We ran r²SCAN on Ta substituting for Cu (site 2 of 2) in Cu3SbSe4 in I-42m (1 in 12) and found that its cell parameter a is 5.708 Å, its lattice constant c is 11.52 Å, its average bond length at the dopant site (4 nearest neighbors) is 2.422 Å and its atomic volume change ΔΩ/Ω$_{0}$ is 3.565 %. We ran GGA-PBEsol on Al$_{4}$Cu$_{4}$In$_{3}$Sc$_{4}$Sn in Immm and found that its ΔH$_{f}$ is -0.3 eV/atom. We ran HISS on a neutral P self-interstitial in PPt$_{6}$Y$_{2}$ in C2/m (36-atom supercell) and found that its density of electronic states g(E) within roughly 0.4 eV on either side of the Fermi level is 0.305 states/eV per atom. When the (10-10) surface plane of BaO$_{3}$Pd in P6$_{3}$mc (film 4.9 angstroms in thickness) is calculated with HSE, the calculated E$_{g}$ is 3.1 eV. We ran PET-OMAD-S (machine-learned potential) on AlSnTi$_{6}$ in P-3m1 and found that its volume is 17 A^3/atom. Experimentally, bulk CdSe0.2Te0.8 (alloy, F-43m) has a band gap of 1.43 eV (photoluminescence). When the (100) surface plane of ordered CdSe$_{0.2}$Te$_{0.8}$ in I-4m2 (film 6.8 angstroms in thickness) is calculated with HSE03, the calculated E$_{g}$ is 1.9 eV. We ran GGA-PBEsol on Li4Sr4AsP3 in Pm and found that its polycrystalline longitudinal sound velocity is 4.955 km s⁻¹, its speed of sound (shear waves, polycrystal) is 2.986 km s⁻¹ and its Debye temperature from elastic constants is 354.1 K. When the (110) surface plane of NbNi in P4/mmm (film 7.6 angstroms in thickness) is calculated with optB88-vdW, the density of electronic states g(E) within roughly 0.2 eV on either side of the Fermi level is 1.367 states/eV per atom. We ran r²SCAN on the neutral Te vacancy (site 1 of 5) in Pb$_{5}$Sn$_{3}$Te$_{8}$ in Cmmm (pure-element reservoirs, 32-atom supercell) and found that its formation energy is 2.0 eV. When Ir$_{10}$NiPd in I4/mmm is calculated with r²SCAN, the volume is 14 A^3/atom. When AuInPd$_{3}$ in Cmcm is calculated with r²SCAN+SOC, the density of electronic states g(E) within roughly 0.2 eV on either side of the Fermi level is 0.418 states/eV per atom. We ran HSE on the (10-10) surface plane of Ba$_{3}$PoSe$_{2}$ in P-3m1 (film 16.4 angstroms in thickness) and found that its specific surface energy is 0.8 J/m^2.